Calculated properties

Crystal, Symmetry, Case, Functional, Remark, Magnetic moment [Bohr magnetons per atom], expt.
ordered Hf₀.₅Ti₁.₅Mn, P4/mmm, "(1 0 1) surface, slab thickness = 8.6 Å", r²SCAN, doubtful, 0.22, -
MnPt₂Al, P4/mmm, "(1 1 0) surface, slab thickness = 12.1 Å", LDA, not the ground state, 1.04, -
MnFe2Ni2, R-3m, "(0001) surface, 8.0 Å film", BEEF-vdW, -, 2.08, -
LiCaCoH6, -, "(110) film, about 9 Å thick, with Br for the outermost H", r²SCAN, -, 0.06, -
MnCo₂Ni, P4/mmm, -, r²SCAN, doubtful: it relaxed to a cell whose proportions differ from the given one's by over 8%, 1.95, -
CaCu₃Si₃GeO₁₂, R3̄, -, GGA-PBEsol, -, 0.15, -
ErTiGe, P4/nmm, -, GGA-PBEsol, -, 0.93, "saturation moment per atom 2.767 μB (polycrystal, in a saturating field, 2 K, magnetisation isotherm up to 7 T)"
Ir2Ni10CuAu3, Pmmm, -, r²SCAN, doubtful, 0.53, -
CoPt₂O₆, P3̄1m, "(101̄1) surface, slab thickness = 12.0 Å", HSE, -, 0.44, -
CoAg₃Cu₂, C2/m, "(1 0 0) surface, slab thickness = 8.2 Å", HSE, -, 0.33, -
Li₂UBr₆, P3̄1c, -, r2SCAN+D3(BJ), not the ground state, 0.22, -
inverse Heusler Mn₂CoSi, -, -, vdW-DF2, -, 0.75, -
Co₅CuGa₄, P4/mmm, -, HSE12s, "doubtful: the run may have ended in a false, metastable or unconverged electronic or spin state", 0.84, -
Cr2Ga2Se3S3, Cm, -, PBE0-1/3, -, 0.60, -
Mo₆CoRh, Pm3̄, -, LDA, -, 0.14, -
Zn₂VO₄, C2/m, "(1 0 0) surface, slab thickness = 15.2 Å", HSE, -, 0.14, -
PuSb, Fm-3m, "(001) surface, 6.2 Å film", HSE, -, 2.50, -
Fe₃CoNi₆, P2₁/m, "(0 1 0) surface, slab thickness = 4.0 Å", WC, -, 1.46, -
RhCo₂Ni, I4/mmm, "(1 0 0) surface, slab thickness = 5.4 Å", GGA-PBEsol, -, 1.42, -
Ho₂CF₂, P3̄m1, -, HSE12, -, 1.60, -
PuIn, P4/mmm, -, LDA, -, 2.77, -
vanadium diselenide (VSe₂), P6̄m2, "2D slab, 3 monolayers", optB88-vdW, -, 0.29, -
KMnVF₆, P312, "(112̄0) surface, slab thickness = 10.9 Å", HLE16, -, 0.78, -
Pd₇Ni₅, -, "(100)-oriented film, ~11 Å thick", r²SCAN, -, 0.56, -
Cs₂CuMnCl₆, I4/mmm, -, GGA-PBEsol, -, 0.40, -
WTi₂VO₈, Cmmm, -, r2SCAN+D3(BJ), not the ground state, 0.25, -
ZrTa₂Fe₃, P4/mmm, "(1 0 1) surface, slab thickness = 11.6 Å", mTASK, -, 0.58, -
Sc₂IrCo, Fm3̄m, "(1 1 0) surface, slab thickness = 4.4 Å", BEEF-vdW, -, 0.00, -
PrAlH₆, R3̄m, "(112̄0) surface, slab thickness = 15.7 Å", GGA-PBEsol, -, 0.25, -
FeCoNi₂, P3̄m1, "(101̄0) surface, slab thickness = 4.3 Å", r²SCAN, -, 1.53, -
HfZrCoSi2, I-4m2, "(100) surface, 7.6 Å film", MS0, doubtful, 0.05, -
Rb₂VF₂Cl₄, C2/m, -, r2SCAN+D3(BJ)-ATM, -, 0.11, -